formula, space group, case, method, remark, result, lab value
BaMn2Sn2, I4/mmm, -, GGA-PBEsol, -, mean atomic volume 24.4 Å³/atom, -
Mg3Nb2O8, C2/m, -1% uniaxial strain along [100], HSE, -, theoretical smallest direct gap 6.075 eV; median optical transition energy E_med 10.00 eV, -
GeH₄, "P2₁2₁2₁, no. 19", -, rev-vdW-DF2, -, unit-cell parameter a 4.526 Å; lattice parameter b 7.337 Å; c 8.113 Å; crystallographic density Dx 1.890 g/cm3; nearest-neighbor distance averaged over all atoms 1.535 Å; shortest Ge nearest-neighbor distance 1.534 Å, "a = 4.539 Å (5 K, neutron powder diffraction, on the paper's own axes)"
In4Te3, Pnnm, "-4.5% biaxial strain in the (100) plane, other dimensions held", PET-OMat-S+D3(BJ) (machine-learned potential), -, energy difference ΔE with respect to the unstrained lattice 35.82 meV/atom; average of the two in-plane principal stresses (tension taken as positive) -4.534 GPa, -
C6Cl4S4, P21/c, -, HSE06+D3(BJ), -, mean atomic volume 20.0 Å³/atom, -
CsPbInBr₅Cl, "P1, no. 1", at 3 GPa, AM05, -, average electron effective mass 0.65 m_0, -
Pd₃Si₄, "R3̄m, no. 166", -, r²SCAN, -, density of states N(E) averaged over approximately EF ± 0.2 eV 0.311 states/eV per atom, -
C₅H₃BrN₂O₂, "P1, no. 1", at 4 GPa, HSE06+D3, -, theoretical band gap 3.00 eV, -
VCo₄Al₃, "P4/mmm, no. 123", -, r²SCAN, -, unit-cell parameter a 2.823 Å; c 11.58 Å; crystallographic density Dx 6.617 g/cm3; nearest-neighbor distance averaged over all atoms 2.458 Å, -
ZrV₂, "P6/mmm, no. 191", -, GGA-PBEsol, doubtful: the cell is unstable against strain in DFT, C11 142.0 GPa; C12 187.5 GPa; C13 116.3 GPa; C33 147.2 GPa; C44 -18.06 GPa, -
C6H6In2F2Se4, P-1, at 1 GPa, HSE06+D3, -, theoretical band gap 3.75 eV, -
VNi₄S₄, "I4̄2m, no. 121", on the lattice of HfNi4S4, HSE, -, theoretical band gap 0.00 eV, -
Sn3Si4Ge7, R3m, R3m order with 14% unlike pairs, BLYP, doubtful: it includes the strain energy of another functional's geometry, formation energy 0.12 eV/atom, -
Ta₂B, "I4/mcm, no. 140", +4.5% biaxial strain in the (001) plane, r²SCAN, -, unit-cell parameter a 6.051 Å; c 4.743 Å; crystallographic density Dx 14.26 g/cm3; nearest-neighbor distance averaged over all atoms 2.489 Å; minimum first-shell coordination distance d_min of B 2.372 Å; d_max from B to its first coordination shell 2.548 Å, "unstrained Ta2B (C16 (CuAl2 type), I4/mcm): a = 5.783, c = 4.866 Å; unstrained Ta2B (tetragonal, I4/mcm): density = 15.2 g/cm³"
IrRh₂Co₂Pt₃, "Fmmm, no. 69", -, SOGGA, -, net magnetic moment μ 0.68 Bohr magnetons per atom, -
PbGeS2, P4/mmm, -, LAK, -, mean atomic volume 25.3 Å³/atom, -
Y4Pt4Ga, C2/m, -, HSE03, -, mean atomic volume 21.7 Å³/atom, -
NaGeBiTe₃, "P3m1, no. 156", -, optB88-vdW, -, theoretical band gap 0.94 eV, -
ordered Al₀.₅In₀.₅, "Amm2, no. 38", -, HSE, doubtful: it includes the strain energy of another functional's geometry, energy difference ΔE with respect to the Pmma ordered configuration 14.71 meV/atom, -
BaCu₂P₂, "I4/mmm, no. 139", -, r²SCAN, -, mean atomic volume 19.2 Å³/atom, -
ZrCrSb, "Pnma, no. 62", +1.6% uniaxial strain along [010], r²SCAN, -, d_max from Cr to its first coordination shell 3.295 Å; average transverse strain -0.562 %, -
SrAg2SnS3Se, P1, -0.75% uniaxial strain along [010], HSE, -, unit-cell parameter a 6.389 Å; lattice parameter b 6.367 Å; c 6.414 Å; crystallographic density Dx 4.940 g/cm3; nearest-neighbor distance averaged over all atoms 2.526 Å; minimum first-shell coordination distance d_min of Sr 3.165 Å, -
LaWO₄, "Cmmm, no. 65", -, r²SCAN-L, -, mean atomic volume 14.5 Å³/atom, -
Ti4PbSiN2, P-6m2, on the lattice of Ti4SnSiN2, PET-OMat-S (machine-learned potential), -, isotropic shear modulus μ (Hill approximation) 82.83 GPa; Hill-averaged Young's modulus 213.6 GPa; C11 259.8 GPa; C12 109.6 GPa; C13 124.6 GPa; C33 286.6 GPa, -
Sn₂Cr₃S₈, "C2/m, no. 12", -, GGA-PBEsol, -, density of states N(E) averaged over approximately EF ± 0.4 eV 0.316 states/eV per atom; near-EF spin polarization 24.57 %; maximum local spin moment 2.503 Bohr magnetons, -
C15 CaPt₂, -, -, BLYP, -, mean atomic volume 20.1 Å³/atom, -
InGa₂AlP₄, "P4̄2m, no. 111", -, PBE0, -, theoretical smallest direct gap 2.876 eV, -
ordered Ba₀.₂₅Ca₀.₇₅Se, "Cmmm, no. 65", -, r²SCAN, -, mean atomic volume 28.9 Å³/atom, -
Ba₂AlSnP, "P2₁/m, no. 11", -, GGA-PBEsol, -, isotropic shear modulus μ (Hill approximation) 16.42 GPa; Hill-averaged Young's modulus 41.36 GPa; νH 0.259; polycrystalline longitudinal elastic wave velocity vl 3.370 km/s; polycrystalline transverse sound velocity 1.921 km/s; Debye temperature derived from elastic moduli 196.8 K, -
KBiF₆, "R3̄, no. 148", -, HISS, -, mean atomic volume 16.6 Å³/atom, KBiF6 (P-4c2): volume = 17.33 Å³/atom (diffraction)
SrLaCu2Ge12, I4/mmm, -, PET-OMAD-S (machine-learned potential), -, mean atomic volume 20.0 Å³/atom, -
NpAlGa, "P6/mmm, no. 191", "+3.6% biaxial strain in the (0001) plane, other dimensions held", optB86b-vdW, -, net magnetic moment μ 1.23 Bohr magnetons per atom, -